Computed values

1. Sn7Se4Te3 (R3m): MACE-MPA-0 (machine-learned potential) (remark: without LO-TO splitting) highest zone-center phonon 149 cm-1
2. Ni2CuIn (P4/mmm): r2SCAN+rVV10 density of states within about 0.2 eV of the Fermi level 0.333 states/eV per atom, mean Fermi velocity 4.592 10⁵ m/s
3. ScTiN (P3m1), in the unit cell of ScZrN: r²SCAN resistivity times mean free path, ρλ (in the basal plane) 13.37 10⁻¹⁶ Ω m², resistivity times mean free path, ρλ (along c) 19.48 10⁻¹⁶ Ω m²
4. ordered Sn0.5Ge0.2Si0.3 (Imm2), -2.4% isotropic strain within the (100) plane: OFR2 density of states within about 0.2 eV of the Fermi level 0.107 states/eV per atom
5. SrAu2As2 (I4/mmm): r²SCAN formation energy -0.52 eV/atom
6. TaBTe (R-3m): r2SCAN+D3(BJ) density 10.58 g/cm³, mean distance to the nearest neighbour 2.374 Å, lattice constant a 3.313 Å, lattice constant c 31.63 Å, mean distance from the Te site to its 3 nearest neighbours 2.792 Å
7. AlN (F-43m), -0.5% uniaxial strain along [111]: MEAM (force field) volume 10.4 Å³/atom [measured: unstrained AlN (P63mc): volume = 10.43 Å³/atom (diffraction)]
8. NaCuSe (Cmcm), under 4 GPa: r²SCAN longest distance from Se to its first shell of neighbours 2.262 Å, change in volume -11.37 %
9. Pb3Ta2O8 (R-3m), in the unit cell of Ba3Ta2O8: DD-RSH-CAM+SOC theoretical band gap 4.98 eV
10. Lu2Ge2O7 (C2/m): r²SCAN (remark: doubtful) hole mass (harmonic mean over directions) 2.757 m_e
11. Pt3GeSi2 (C222): PBEsol volume 15.9 Å³/atom
12. Rb2PbZnF6 (Fm-3m): vdW-DF electron effective mass 0.68 m_e
13. Mn3SnAs (P-4m2): HISS volume 23.2 Å³/atom
14. AgSbF6 (R-3): HSE06 volume 19.6 Å³/atom [measured: AgSbF6 (Ia-3): volume = 14.93 Å³/atom (diffraction)]
15. RbO4Cl (I-42m): DD-PBE0 theoretical smallest direct gap 11.02 eV
16. YCuBC (P4/nmm): PET-OMat-S (machine-learned potential) shear modulus (Hill average) 80.00 GPa, Young's modulus (Hill average) 201.2 GPa, elastic constant C11 239.5 GPa, elastic constant C12 90.07 GPa, elastic constant C13 86.35 GPa, elastic constant C33 241.7 GPa